Computed values

With revPBE, we obtain for B2 NiMn (Pm-3m) (at 16 GPa) a magnetic moment of 2.1 μB per atom. With r2SCAN+D3(BJ)-ATM, we obtain for orthorhombic lanthanum dititanate (Cmc2$_{1}$) (-1% isotropic strain within the (010) plane) a calculated smallest direct gap of 3.348 eV. When unstrained La2Ti2O7 (monoclinic perovskite, P21) is measured, the band gap is 3.8 eV. With r2SCAN+rVV10, we obtain for hexagonal NbW$_{3}$Se$_{8}$ (P$\bar{6}$m2) (remark: without LO-TO splitting) a highest zone-center phonon of 323 cm⁻¹. With PBE+D3(BJ), we obtain for tetragonal ordered Ge$_{0.5}$Si$_{0.5}$S$_{2}$ (P$\bar{4}$m2) (remark: without LO-TO splitting) a highest zone-center phonon of 615 cm⁻¹. With r²SCAN, we obtain for orthorhombic Si$_{5}$C$_{3}$Ge$_{2}$ (Imm2) (+1% isotropic strain within the (001) plane) a density of states within about 0.2 eV of the Fermi level of 0.099 states/eV per atom, an energy relative to the unstrained cell of 1.921 meV/atom and a mean in-plane stress, positive in tension of 2.149 GPa. Calculations on cubic Hf$_{3}$SiO$_{8}$ (P$\bar{4}$3m) (fixed Hf$_{3}$TiO$_{8}$ cell) with MACE-MPA-0+D3(BJ) (machine-learned potential) yield a shear modulus (Hill average) of 85.86 GPa, a Young's modulus (Hill average) of 228.1 GPa, an elastic constant C11 of 376.2 GPa, an elastic constant C12 of 144.6 GPa, an elastic constant C44 of 70.17 GPa and a Poisson's ratio (Hill average) of 0.329. Calculations on a sheet of WMoSe4 (-1% biaxial strain in its plane) with PET-MAD-S 1.6 (machine-learned potential) yield an energy relative to the unstrained cell of 2.963 meV/atom and a mean in-plane stress, positive in tension of -1.508 N/m. With revPBE, we obtain for rhombohedral NaAsS$_{2}$ (R$\bar{3}$m) (at 4.5 GPa) a calculated smallest direct gap of 1.733 eV. When NaAsS2 (P21/c) at ambient pressure is measured, the band gap is 2.23 eV. Calculations on orthorhombic ordered Hf$_{0.5}$Ti$_{0.5}$O$_{2}$ (Pmmn) (fixed HfZrO$_{4}$ cell) with HSE yield a calculated band gap of 3.4 eV. In the lab, Hf0.5Ti0.5O2 (orthorhombic, Pbcn) shows an optical gap of 3.42 eV (film, as deposited, indirect allowed transition, XPS Hf:Ti 0.48:0.52, optical absorption). With GGA-PBE, we obtain for CuAsF4 (Cmmm) (at 9 GPa) (remark: doubtful) a density of states within about 0.2 eV of the Fermi level of 0.471 states/eV per atom. With PBE+D3(BJ), we obtain for monoclinic tantalum(V) oxide (P2$_{1}$/m) (fixed V$_{2}$O$_{5}$ cell) a lowest optical phonon at the zone centre (negative if imaginary) of 53.18 cm⁻¹. With WC, we obtain for trigonal CdZn$_{5}$O$_{6}$ (P3m1) (remark: doubtful: the gap is so narrow that the bands may be crossed or inverted) a calculated smallest direct gap of 0.136 eV. Calculations on monoclinic CsMnAs$_{2}$Te$_{7}$ (C2) with vdW-DF-C09 yield a density of states within about 0.4 eV of the Fermi level of 0.424 states/eV per atom, a spin polarisation near the Fermi level of -2.12 % and a largest spin moment on one atom of 3.055 μB. Calculations on tetragonal ordered Zr$_{0.5}$Ti$_{0.5}$S$_{2}$ (P4/nbm) (initial structure: P4/nbm) with r2SCAN+rVV10 yield a volume of 20 Å³ per atom. Calculations on a nanosheet of ordered PbS$_{0.5}$Se$_{0.5}$ (strained +1% along both in-plane axes) with GGA-PBE yield a calculated band gap of 1.5 eV. Calculations on trigonal HfTi$_{3}$Al$_{2}$C$_{2}$ (P3m1) with MACE-MPA-0 (machine-learned potential) yield a lowest optical phonon at the zone centre (negative if imaginary) of 72.20 cm⁻¹. Calculations on hexagonal C2S (P6$_{3}$mc) with GGA-PBEsol yield a formation energy of -2.9 eV per atom. In experiments on Ca2SiO4 (larnite, P21/c), the formation enthalpy is -2307 kJ/mol (298 K). With HSE06@PBE, we obtain for alpha-germanium(IV) nitride (-0.8% isotropic strain within the (0001) plane) a calculated band gap of 3.9 eV. Calculations on orthorhombic sulphuric acid (P2$_{1}$2$_{1}$2$_{1}$) with DFT-LDA yield a calculated smallest direct gap of 6.435 eV. Calculations on tetragonal silver monoxide (+3% isotropic strain within the (100) plane) with LAK yield an energy relative to the unstrained cell of 5.638 meV/atom and a mean in-plane stress, positive in tension of 2.365 GPa. With SevenNet-l3i5 (machine-learned potential), we obtain for hexagonal indium(III) arsenide (P6$_{3}$mc) (fixed InSb cell) a bulk modulus of 13 GPa. As measured, unstrained InAs (F-43m) has a bulk modulus of 58 GPa. With GGA-PBEsol, we obtain for rhombohedral LaPt$_{2}$Si (R$\bar{3}$m) (-1% [11$\bar{2}$0] uniaxial strain) a lattice constant a of 4.194 Å, a lattice constant c of 15.73 Å, a density of 11.66 g/cm³, a mean distance to the nearest neighbour of 2.645 Å, a shortest distance from La to its first shell of neighbours of 3.101 Å and a longest distance from La to its first shell of neighbours of 3.570 Å. With PBEsol+D3, we obtain for tetragonal Ba$_{2}$ZnN$_{2}$ (I4/mmm) a hole mass (harmonic mean over directions) of 0.619 m_e. Calculations on a nanosheet of Mn$_{2}$AsPS$_{6}$ (strained +6% along both in-plane axes) with DFT-LDA (remark: doubtful) yield an ionization energy of 5.9 eV. With PBE+D3(BJ), we obtain for monoclinic MoReS$_{4}$ (Cm) (-1.2% [010] uniaxial strain) a volume of 17 Å³ per atom. Calculations on monoclinic Pt$_{7}$NiGe$_{4}$Si$_{4}$ (Pm) with GGA-PBE yield a density of states within about 0.4 eV of the Fermi level of 0.291 states/eV per atom. Calculations on cubic TiPd$_{5}$ (F$\bar{4}$3m) (fixed ZrPd$_{5}$ cell) with optB88-vdW yield a density of states within about 0.2 eV of the Fermi level of 0.825 states/eV per atom. Calculations on hexagonal InAlO$_{3}$ (P6$_{3}$/mmc) with GGA-PBEsol (remark: without LO-TO splitting) yield a highest zone-center phonon of 760 cm⁻¹. Calculations on a nanosheet of ordered W$_{0.5}$Mo$_{0.5}$S$_{2}$ (strained +1% along both in-plane axes) with HSE06@PBE yield an ionization energy of 6.0 eV. Calculations on tetragonal ordered CdS$_{0.5}$Se$_{0.5}$ (P4/mmm) with GGA-PBEsol yield a density of 6.600 g/cm³, a mean distance to the nearest neighbour of 2.764 Å, a lattice constant a of 3.909 Å, a lattice constant c of 5.531 Å and a mean distance from the Cd site to its 6 nearest neighbours of 2.764 Å. Calculations on hexagonal CsInO$_{2}$ (P6$_{3}$/mmc) with GGA-PBE yield an electron effective mass of 0.28 electron masses. Calculations on tetragonal RbCaClI$_{2}$ (P4/mmm) (at 4 GPa) with MACE-MPA-0+D3(BJ) (machine-learned potential) yield a volume of 35 Å³ per atom.